compound, space group, method, high-frequency dielectric constant ε∞ (r2SCAN), experiment
CuGaSeS, Pmm2, r2SCAN meta-GGA, 8.53, -
Zn2CdMg2Te5, "C2, monoclinic", r2SCAN meta-GGA, 6.45, -
TiFeCoAl, F-43m, r2SCAN meta-GGA, 35.55, -
Sc4Ge3O12, "P-1, triclinic", r2SCAN meta-GGA, 4.38, -
In2TeS4, I4/m, r2SCAN meta-GGA, 6.95, -
HgGa2Se3, C2/m, r2SCAN meta-GGA, 7.08, -
Ga5AgSe8, "P-42m, tetragonal", r2SCAN meta-GGA, 7.02, -
defect chalcopyrite zinc aluminum telluride, -, r2SCAN meta-GGA, 7.37, -
AlZnPSe, "Pmm2, orthorhombic", r2SCAN meta-GGA, 6.92, -
ZnMg2S3, "Cc, monoclinic", r2SCAN meta-GGA, 4.24, -
barium metavanadate (BaV2O6), "C222, orthorhombic", r2SCAN meta-GGA, 3.60, -
magnesium scandium selenide spinel, -, r2SCAN meta-GGA, 6.61, -
Cd4SeS3, "Pmn21, orthorhombic", r2SCAN meta-GGA, 5.64, -
Al3CuAs2Se2, "P-4m2, tetragonal", r2SCAN meta-GGA, 7.58, -
magnesium monoxide (MgO), -, r2SCAN meta-GGA, 3.00, "electronic permittivity = 2.95 (rocksalt, single crystal, 295 K, infrared reflectance)"
Li2BaSiTe4, I-42m, r2SCAN meta-GGA, 5.97, -